## ordered Ga0.2Al0.8P0.8As0.2 in R3m, No. 160
PET-MAD-S 1.6+D3(BJ) (machine-learned potential) results
C44: 41.30 GPa
ν (Hill average): 0.254
empirical-model Hv: 7.061 GPa
longitudinal sound velocity v_l (polycrystalline): 6.840 km s⁻¹
polycrystalline shear wave velocity: 3.928 km s⁻¹
θ_D from elastic constants: 473.6 K

## molybdenum ditelluride in P21/m, No. 11
LDA results
remark: doubtful: it includes the strain energy of another functional's geometry
ΔH_f: -0.20 eV/atom
experiment: formation enthalpy = -0.2902 eV/atom (powder, 298.15 K, quoted from O'Hare and Hope)

## Mg12CdAgIn2 in I4/mmm, No. 139
r²SCAN results
remark: doubtful: it includes the strain energy of another functional's geometry
ΔH_f: -0.08 eV/atom

## TaNbO5 in C2/m, neutral Nb-on-Ta antisite, 28-atom cell, from the pure elements
revPBE results
remark: doubtful: it includes the strain energy of another functional's geometry
formation energy E_f: 0.48 eV

## Se7S in Cm, No. 8
PBE+D3(BJ) results
ΔH_f: 0.11 eV/atom

## Zr3Cl2F4, 2D sheet
PBEsol+SOC results
E_vac − E_VBM: 4.15 eV

## wurtzite SnC in P63mc, (11-20) surface, 7.1 Å film, hydrogen-capped
HSE06@PBE results
calculated bandgap energy: 3.50 eV

## WFe2Al(110) surface in Fm-3m, No. 225, 6.2 Å thick
vdW-DF results
remark: not the ground state; doubtful: it includes the strain energy of another functional's geometry
surface energy: 2.39 J m⁻²

## LuY(10-10) surface in R-3m, No. 166, 6.0 Å thick
GGA-PBEsol results
DOS within ~0.2 eV of E_F: 2.392 states/eV per atom

## ordered GeSe0.5S1.5 in C2, No. 5
GGA-PBE results
remark: doubtful: it includes the strain energy of another functional's geometry
ΔH_f: -0.30 eV/atom

## nickel orthotellurate in R3, No. 146
GGA-PBE results
calculated largest E_g near the Fermi energy: 0.385 eV
calculated HOMO-LUMO energy gap ΔE_HL: 0.385 eV
experiment: optical gap = 2.6 eV (roughly, the onset of strong interband transitions, at 4.2 and 300 K, from optical transmittance, on a single crystal)

## ZrPtS2Se2 in Pm, No. 6, 2D sheet, layer count 1
LDA results
remark: doubtful: it includes the strain energy of another functional's geometry
ΔH_f: -0.86 eV/atom